DFT results

1. TaMoCl7 (space group P42/mmc): r2SCAN+U density 3.39 g/cm³, energy above competing phases 90 meV/atom
2. BeBO2F (space group P-6m2): DFT (r2SCAN) net moment 0.0 μB/atom
3. CoTiAs2O6 (space group I-42d): hybrid DFT (HSE06) largest atomic moment 2.57 μB, magnetisation 0.00 T, lead of parallel spins over the best other order -6 meV per magnetic atom
4. Cs2Hg3Te4 (space group Ibam): a Pourbaix diagram (r2SCAN+rVV10, with tabulated energies of ions and oxides) largest share of its atoms other than O and H that dissolve or leave as gas at pH 1 from −0.7 to 0.7 V 100 %, volume of the solids with oxygen that it turns into where it is least stable at pH 1 from −0.7 to 0.7 V, over its own 0.0, largest driving force to decompose in water at pH 1 from −0.7 to 0.7 V 0.68 eV per atom
5. RbPtP (space group P63/mmc): r2SCAN+rVV10 net moment 0.0 μB/atom
6. Na2YScO4 (space group I-4m2): DFT (r2SCAN) energy of formation -3.0 eV/atom
7. Na2PdTe (space group Fm-3m), no spin: r2SCAN+rVV10 energy of formation -0.4 eV/atom
8. HgPSe3 (space group C2/c): DFT (PBE) density 5.30 g/cm³, energy above competing phases -11 meV/atom, cohesive energy 2.44 eV/atom; vs measured: density 6.15 g/cm³ (monoclinic, calculated from X-ray cell)
9. LaAgSn (space group P63mc), (10-12) surface: DFT (r2SCAN) surface energy 0.9 J/m2
10. Sc2NiIr4PtB2 (space group P4/mbm), no spin: DFT (r2SCAN) volume 13 Å³/atom
11. ZnMnO3 (space group R3c): DFT (PBE) energy of formation -1.5 eV/atom
12. SrPdO3 (space group Cmcm): DFT (PBE) volume 13 Å³/atom
13. W4Co2Ni3Be3 (space group Amm2): DFT (r2SCAN) volume 11 Å³/atom
14. PtGa2I8 (space group C2/m): hybrid DFT (HSE06) theoretical band gap 2.5 eV
15. CaEuO2 (space group R-3m): DFT (PBE) energy of formation -2.8 eV/atom
16. Ni2MnGe (space group I4/mmm): DFT (r2SCAN) energy of formation -0.3 eV/atom
17. LuMn2Rh4Sn (space group P4/mmm): DFT (r2SCAN) energy of formation -0.7 eV/atom
18. Rb3Co2O5 (space group C2/m): r2SCAN+U largest atomic moment 2.85 μB, magnetisation 0.00 T, lead of parallel spins over the best other order -314 meV per magnetic atom
19. La3YO6 (space group P3m1): DFT (r2SCAN) volume 16 Å³/atom
20. melanothallite (Cu2OCl2): r2SCAN+rVV10 bulk modulus 46 GPa
21. SOCl2 (sulfurous dichloride) (space group P-1): r2SCAN+D4 net moment 0.0 μB/atom
22. Pd3Pt2Sb2 (space group Ibam): DFT (r2SCAN) volume 17 Å³/atom
23. Cs2LuReH6 (space group Fm-3m): r2SCAN+rVV10 volume 14 Å³/atom
24. LiNbB2H (space group Pmmn): DFT (r2SCAN) volume 10 Å³/atom